Computed values

Li2Mn2O11Si4 [P-1, No. 2]
functional: r2SCAN+U
volume per atom: 11 Å3/atom

InNV2 [P6_3/mmc, No. 194]
functional: r2SCAN meta-GGA
formation enthalpy: -0.7 eV per atom

tetratin triphosphide (Sn4P3) [R-3m, No. 166], (0001) facet
functional: DFT (PBEsol)
work function: 4.5 eV

cadmium metavanadate (CdV2O6) [Pnma, No. 62]
functional: HSE06 hybrid DFT
computed smallest direct gap: 3.80 eV

Cu5Rh3 [R-3m, No. 166]
functional: r2SCAN meta-GGA
density ρ: 10.37 g cm⁻³
energy relative to competing phases: 51 meV/atom
crystal binding energy relative to isolated atoms: 4.42 eV per atom
Fermi-level density of states: 0.84 per eV per atom

PaCu2Ga2 [I4/mmm]
functional: r2SCAN meta-GGA
volume per atom: 17 Å3/atom

Sc2In4O9 [P-3c1]
functional: r2SCAN, without spin-orbit coupling, at 300 K
electron density-of-states effective mass: 0.32 m₀
valence-band DOS effective mass: 2.98 m₀

AlZn3Zr2 [Pmm2, No. 25], (111) facet
functional: PET-MAD, on structures that it relaxed and DFT didn't
remark: on the Zn side of (111), C next to Zr, H to Zn and Zr
E_a(CH4(g) dissociative adsorption, MLIP//MLIP): 0.40 eV
activation energy for CH4* dissociation (ML potential energies and geometries): 0.84 eV
energy of the CH4 dissociation transition state, optimised and evaluated with a machine-learned interatomic potential: 0.40 eV
MLIP energy of adjacent coadsorbed CH4 fragments (MLIP-relaxed structures): -0.48 eV

LiScO2 [I41/amd]
functional: HSE06 hybrid DFT
computed smallest direct gap: 5.79 eV

Y2Mn2O7 [Fd-3m]
functional: r2SCAN+rVV10, by a search for non-collinear orders
net magnetic moment (non-collinear calculation): 6.00 μB per formula unit

Rh3Pd [P4/mmm]
functional: r2SCAN meta-GGA
formation enthalpy: 0.1 eV per atom

As3SSc4 [R-3m, No. 166], (01-18) facet
functional: r2SCAN meta-GGA
work function: 3.7 eV

MoO3Y [Pnma, No. 62]
functional: r2SCAN, with HSE06's ε∞
low-frequency dielectric constant: 19

Sr5Ni2Bi [I4/mcm], (001) surface
functional: the study of adsorption in HSE06+D4 (starting from r2SCAN's structures)
HSE06-D4 E_ad of H: -0.80 eV
E_ads of CO (HSE06+D4): -2.07 eV
HSE06+D4 adsorption energy difference ΔE_H* − ΔE_CO*: 1.27 eV

Cd2P3SbSi2 [C2, No. 5], (001) facet
functional: r2SCAN+rVV10
ionization potential (IP): 4.7 eV

GaMg3N [Pm-3m, No. 221]
functional: r2SCAN meta-GGA
volume per atom: 15 Å3/atom

Hf5ZrN4 [C2/m], (11-2) surface
functional: r2SCAN+rVV10
surface energy: 1.9 J/m²

CuPt2Ti [I4/mmm, No. 139]
functional: RPA on RPBE's orbitals, for r2SCAN+rVV10's lowest face
γ_RPA: 2.26 J/m²

As4CdSi2Zn [I-4, No. 82], start: r²SCAN
functional: G0W0@r2SCAN
lowest direct QP gap from one-shot GW starting from r2SCAN: 1.79 eV
E_g,dir − E_g (G0W0 on r2SCAN): 0.00 eV

In7SbSe20 [Cm, No. 8], (10-1) facet
functional: r2SCAN+rVV10
surface energy: 0.1 J/m²

Ge2Hf5Si2 [Pnma, No. 62]
functional: r2SCAN meta-GGA
computed band-gap energy: 0.0 eV

Li6HfZr2N6 [P-31m]
functional: r2SCAN meta-GGA
volume per atom: 10 Å3/atom

pyrite-type nickel diarsenide [Pa-3, No. 205]
functional: r2SCAN meta-GGA
volume per atom: 16 Å3/atom
measured: volume 16.01 Å³/atom (diffraction)

FeMn2Si [F-43m, No. 216], (110) facet
functional: r2SCAN meta-GGA
ΔE_O* (r2SCAN): -1.385 eV

Sb4Se3Te3 [Cm, No. 8]
functional: optB86b-vdW
density ρ: 6.15 g cm⁻³
energy relative to competing phases: -1 meV/atom

Cu3Ta [Pm-3m, No. 221]
functional: r2SCAN meta-GGA
volume per atom: 13 Å3/atom

NiPrSn2 [Cmcm, No. 63]
functional: r2SCAN meta-GGA
density ρ: 7.88 g cm⁻³
energy relative to competing phases: -14 meV/atom
Fermi-level density of states: 0.45 per eV per atom

Ag3BiTe4 [I-42m, No. 121]
functional: r2SCAN+rVV10
total magnetic moment per atom: 0.0 μ_B/atom

HfSe [P-6m2, No. 187], (11-22) facet
functional: r2SCAN+rVV10
surface energy: 1.8 J/m²

bilayer ruthenate Ca3Ru2O7, (100) facet
functional: r2SCAN meta-GGA
non-dissociative H2 adsorption energy with the r2SCAN functional: -0.11 eV

CuPdAsSe2 [Cmc21]
functional: r2SCAN+rVV10
volume per atom: 19 Å3/atom

barium indium tantalate (Ba2InTaO6) [Fm-3m, No. 225]
functional: HSE06 hybrid DFT
computed smallest direct gap: 5.96 eV
computed band gap with SOC: 5.86 eV